| Crystal | Symmetry | System | measured | Functional | Remark | Result |
|---|---|---|---|---|---|---|
| rhombohedral cadmium metagermanate (CdGeO3) | No. 167 | - | CdGeO3 (C2/c): volume 13.41 Å³/atom (diffraction) | DFT-PBEsol | - | volume 10.4 Å³ per atom |
| orthorhombic Nb1 W5 | No. 65 | - | - | PW91 | - | density of states within about 0.2 eV of the Fermi level 0.435 states/eV per atom |
| Pb3Zr2TiO9 | Pm | +1.6% biaxial strain in the (010) plane | - | DFT (r2SCAN) | - | volume 14.4 Å³ per atom |
| CrTiZrN3 | Imm2 | -2% biaxial strain in the (001) plane | - | DFT-PBE | - | lattice constant a 3.012 Å; lattice constant b 4.308 Å; lattice constant c 9.299 Å; density 6.416 g/cm³; mean distance to the nearest neighbour 2.087 Å; shortest distance from Cr to its first shell of neighbours 2.056 Å |
| monoclinic Ag2 Co1 O4 Sn1 | No. 12 | magnetic moments reversed on every other (001) plane | - | HSE03 | - | largest spin moment on one atom 2.627 μB |
| 4H-zinc monoselenide | No. 186 | - | - | DFT-PBE | - | lowest optical phonon at the zone centre (negative if imaginary) 44.30 cm⁻¹ |
| ZrTiS2Se2 | - | sheet, +2% uniaxial strain in its plane, at right angles to a shortest lattice vector | - | GFN1-xTB (tight binding) | - | energy relative to the unstrained cell 2.071 meV/atom; uniaxial stress, positive in tension 0.855 N/m |
| monoclinic B2 Co1 Ru1 | No. 11 | - | - | DFT (LDA) | - | density of states within about 0.2 eV of the Fermi level 0.867 states/eV per atom |
| S4 Sn1 V1 | - | isolated sheet | - | DFT-PBE | - | density of states within about 0.2 eV of the Fermi level 0.422 states/eV per atom; spin polarisation near the Fermi level 70.59 %; largest spin moment on one atom 0.806 μB |
| orthorhombic Ag1 Al4 Co1 Ni2 | No. 47 | - | - | SCAN | - | density of states within about 0.2 eV of the Fermi level 0.327 states/eV per atom; spin polarisation near the Fermi level -6.13 %; largest spin moment on one atom 1.143 μB |
| B1 indium mononitride | - | - | - | DFT (LDA) | - | density of states at the Fermi level 0.024 states/eV per atom |
| LaYRu4As4 | C2/m | - | - | MACE-MPA-0 (machine-learned potential) | - | energy of formation -0.74 eV per atom |
| tetragonal Bi1 Nb1 O6 Sr2 | No. 87 | 2.5 GPa | - | HSE06@PBE | - | theoretical band gap 3.40 eV |
| tetragonal Ca1 Ni2 P2 | No. 139 | uniaxially strained by +3.6% along [001], zero transverse strain | - | DFT-PBE | - | theoretical band gap 0.00 eV |
| tetragonal Ge1 Te4 Y2 | No. 119 | same cell size and shape as GeSb2Te4 | - | DFT (r2SCAN) | - | mean distance to the nearest neighbour 3.018 Å; mean distance from the Y site to its 6 nearest neighbours 3.043 Å |
| HfSSe | C2/m | - | - | optB88-vdW | without LO-TO splitting | top optical phonon 307 cm⁻¹ |
| hexagonal C1 N1 Nb1 Ta1 | No. 174 | +1% [0001] uniaxial strain | - | DFT-PBE | - | volume 12.0 Å³ per atom |
| trigonal Co2 Pd1 Si6 | No. 164 | - | - | DFT-PBEsol | without LO-TO splitting | top optical phonon 380 cm⁻¹ |
| rhombohedral Ga4 In1 P4 Sb1 | No. 160 | uniaxially strained by +1% along [0001], zero transverse strain | - | DFT-PBEsol | - | theoretical band gap 0.00 eV |
| In3AlB2N6 | Cm | - | - | rev-vdW-DF2 | - | energy of formation -0.23 eV per atom |
| β-tritin tetranitride | - | - | Sn3N4 (Fd-3m): Vickers hardness 11 GPa (load 1 N) | PET-OMat-S (machine-learned potential) | - | elastic constant C44 20.20 GPa; Poisson's ratio (Hill average) 0.376; Vickers hardness (empirical estimate) 4.478 GPa; longitudinal speed of sound in a polycrystal 5.113 km/s; transverse speed of sound in a polycrystal 2.280 km/s; elastic Debye temperature 297.1 K |
| BAl4As3Sb2 | R3m | - | - | DFT-PBE | doubtful: it includes the strain energy of another functional's geometry | energy of formation -0.07 eV per atom |
| GaAlP2 | P-4m2 | - | - | DFT-PBEsol | without LO-TO splitting | top optical phonon 434 cm⁻¹ |
| orthorhombic Hf1 O6 Sr2 Ti1 | No. 38 | +0.75% isotropic strain within the (001) plane | - | DFT-PBE | doubtful | hole mass (harmonic mean over directions) 1.358 m_e |
| WMo | Pmm2 | +2.4% uniaxial strain along [010], other dimensions held | - | DFT-PBEsol | doubtful | energy relative to the unstrained cell 12.62 meV/atom |
| orthorhombic Ge1 Sc2 Si1 | No. 38 | biaxially strained by +1% in the (001) plane, cell otherwise fixed | - | DFT-PBEsol | - | density of states within about 0.2 eV of the Fermi level 0.514 states/eV per atom; mean Fermi velocity 4.381 10⁵ m/s; energy relative to the unstrained cell 2.809 meV/atom; mean in-plane stress, positive in tension 2.586 GPa |
| matlockite-type neodymium oxide chloride | - | +1.5% [100] uniaxial strain | - | PET-OMat-S (machine-learned potential) | - | energy relative to the unstrained cell 1.161 meV/atom; uniaxial stress, positive in tension 1.331 GPa |
| 2H-gallium monophosphide | - | - | - | PET-MAD-S 1.6 (machine-learned potential) | - | elastic constant C44 41.61 GPa |
| cubic tetranickel nitride (Ni4N) | No. 215 | +2% isotropic strain within the (001) plane | - | DFT-PBE | - | density of states within about 0.2 eV of the Fermi level 0.919 states/eV per atom; energy relative to the unstrained cell 0.344 meV/atom; mean in-plane stress, positive in tension 0.219 GPa |
| cubic Ge1 Ni4 O8 Ti1 | No. 216 | - | - | HSE03 | - | theoretical band gap 3.46 eV |
| cubic Au1 Pb4 | No. 227 | - | - | MS2 | - | density of states within about 0.2 eV of the Fermi level 0.521 states/eV per atom; energy relative to the Ccce structure 292.1 meV/atom |
| orthorhombic O5 Ta1 V1 | No. 31 | -0.8% isotropic strain within the (010) plane | unstrained O5 Ta1 V1 (Pnma): volume 16.19 Å³/atom (diffraction) | DFT-PBE | - | volume 13.2 Å³ per atom |